Simulation summary

[r2SCAN] rhombohedral Sc2TlSe (space group R3m): formation energy per atom = -1.04 eV per atom
[TASK] tetragonal MgMn4S4Te (space group I-4m2): magnetic moment per atom = 2.00 μB per atom
[HSE06+D3] rhombohedral C3H12TlN (space group R3m), pressurized to 3 GPa (remark: doubtful): conduction-band effective mass = 1.99 m0
[r²SCAN+D3(BJ)] C6H2F4 (space group P21/c), at 6 GPa: mean atomic volume = 8.7 Å3/atom; vs lab value: C6H2F4 (P21/c) at ambient pressure: volume = 11.81 Å³/atom (173 K, diffraction)
[MS-PBEl] hexagonal ZrMn6AlIn3Sn2 (space group P-6m2), antiferromagnetic order between adjacent (0001) planes: calculated band-gap energy = 0.00 eV
[PET-OMat-S (machine-learned potential)] tetragonal CaIrFeGe2 (space group I-4m2): VRH shear modulus G = 50.51 GPa, E_VRH = 130.6 GPa, single-crystal elastic constant C11 = 178.7 GPa, single-crystal elastic constant C12 = 61.33 GPa, single-crystal elastic constant C13 = 80.81 GPa, single-crystal elastic constant C33 = 144.6 GPa
[SOGGA] orthorhombic Ta4Ni (space group Fmmm): calculated band-gap energy = 0.00 eV
[LDA] tetragonal CoPt2Pd2 (space group I4/mmm): D(E) averaged from about 0.2 eV below to about 0.2 eV above EF = 1.333 states/eV per atom, spin polarisation in the vicinity of the Fermi level = -16.90 %, maximum local spin moment = 1.902 μB